Simulation summary

Calculations on AuGe2Pd in #31 with SCAN yield an atomic volume of 17 Å^3/atom.

Calculations on Al3AsP2 in #156 with DFT-LDA yield an atomic volume of 21 Å^3/atom.

With DFT (PBEsol), we obtain for GePd2Pt2Si3 in #6 an atomic volume of 15 Å^3/atom.

With DFT (PBEsol), we obtain for As2GeS2Te2 in #44 (external pressure of 4 GPa) an atomic volume of 22 Å^3/atom.

With DFT (r2SCAN), we obtain for AlRh2 in #139 an atomic volume of 14 Å^3/atom.

With PET-OMAD-S+D3(BJ) (machine-learned potential), we obtain for HfO4Si in #109 (external pressure of 15 GPa) an atomic volume of 9 Å^3/atom. Measurements on HfO4Si (I41/amd) at ambient pressure find a volume of 10.73 Å³/atom (diffraction).

With MACE-MPA-0 (machine-learned potential), we obtain for PTi in #225 an atomic volume of 15 Å^3/atom.

With DFT (PBEsol), we obtain for NiCu2Zn in P4/mmm (at 3 GPa) an atomic volume of 11 Å^3/atom. When NiCu2Zn (P4/mmm) at ambient pressure is measured, the volume is 12.01 Å³/atom (diffraction).

With DFT (r2SCAN), we obtain for fluorite-type CoSi2 an atomic volume of 13 Å^3/atom. Experiment gives it a volume of 12.87 Å³/atom (diffraction).

Calculations on Cd3MgO8Zn4 in #156 (-1% biaxial strain parallel to (0001)) with MACE-MPA-0 (machine-learned potential) yield an atomic volume of 14 Å^3/atom.

With DFT (PBE), we obtain for AlC3Nb4 MAX phase (-2.25% biaxial strain parallel to (11-20)) an atomic volume of 13 Å^3/atom.

With DFT (PBE), we obtain for CuInTe2 in #12 (-1% biaxial strain parallel to (100)) an atomic volume of 25 Å^3/atom. Experimentally, unstrained CuInTe2 (I-42d) has a volume of 29.33 Å³/atom (diffraction).

With PET-OMAD-S (machine-learned potential), we obtain for GeTa in #194 an atomic volume of 21 Å^3/atom.

With DFT (r2SCAN), we obtain for beta-tridymite O2Si in #194 (uniaxial strain ε = -2.4% along [11-20]) an atomic volume of 17 Å^3/atom. Measurements on unstrained O2Si (P63/mmc) find a volume of 15.23 Å³/atom (diffraction).

With GFN1-xTB (tight binding), we obtain for hexagonal close-packed Rh (uniaxial strain ε = +1% along [0001]) an atomic volume of 14 Å^3/atom. In the lab, unstrained Rh (Fm-3m) shows a volume of 13.75 Å³/atom (diffraction).

With PET-OMat-S (machine-learned potential), we obtain for 1T-LiTiS2 in P-3m1 an atomic volume of 16 Å^3/atom. Measurements on it find a volume of 16.03 Å³/atom (diffraction).